Simulation summary

BaMg4Ga2Sn (P4/mmm) | PBEsol (remark: without LO-TO splitting) | highest zone-center phonon: 243 cm-1
InBi3Sb4O12 (P1) | r²SCAN+D4 | mean electronic relative permittivity: 4.896 | long-wavelength refractive index (mean over directions): 2.213
Mg4PtPdGe2 (P-6m2) | PET-OMat-S (machine-learned potential) | formation energy: -0.49 eV/atom
ordered Hg0.2Zn0.8S (I-4) | Stillinger-Weber (force field) | lowest optical phonon at the zone centre (negative if imaginary): 90.98 cm⁻¹
CuTiP2 (P4/nmm) | PBEsol+DMFT | largest lasting moment of a d shell in the paramagnet: 0.103 μB | largest instantaneous moment of a d shell: 1.606 μB | mass enhancement of the quasiparticles: 1.111
Zr2Ag3 (I4/mmm) | r2SCAN | formation energy: 0.00 eV/atom
Fr3TeS (P-6) | PBEsol | static dielectric constant: 8.7
cadmium metaborate (Cccm), -0.8% uniaxial strain parallel to [100] | r2SCAN | lattice constant a: 4.002 Å | lattice constant b: 8.071 Å | lattice constant c: 8.085 Å | density: 5.036 g/cm³ | mean distance to the nearest neighbour: 1.602 Å | shortest distance from B to its first shell of neighbours: 1.459 Å
TaPdAl (I4mm) | PBEsol | density of states within about 0.2 eV of the Fermi level: 0.337 states/eV per atom | mean Fermi velocity: 4.812 10⁵ m/s | shear modulus (Hill average): 89.16 GPa | Young's modulus (Hill average): 231.4 GPa | elastic constant C11: 316.8 GPa | elastic constant C12: 112.5 GPa
Ta3Ru (Immm) | r2SCAN | volume: 16.8 Å³/atom
ilmenite cadmium metastannate, +1.5% uniaxial strain parallel to [11-20] | LDA | energy relative to the unstrained cell: 1.613 meV/atom | uniaxial stress, positive in tension: 2.732 GPa
ZrPd3Au2 (Cmmm), +2% (001) biaxial strain | MACE-MPA-0 (machine-learned potential) | lowest optical phonon at the zone centre (negative if imaginary): 67.06 cm⁻¹
Cs3AuSeS (R3c) | PET-OMAD-S (machine-learned potential) | formation energy: -0.97 eV/atom
ordered Sn0.5Ge0.5O2 (Pmmm) | r2SCAN | computed band gap: 1.58 eV
ReSSe (P3m1) | HSE06+D3(BJ) | computed band gap: 0.00 eV [lab value: ReSSe (alloy, P-1): optical gap 1.39 eV (exciton peak in optical absorption)]
ZrNi2Si2 (I4/mmm), pressurized to 10 GPa | SCAN | density of states within about 0.2 eV of the Fermi level: 0.550 states/eV per atom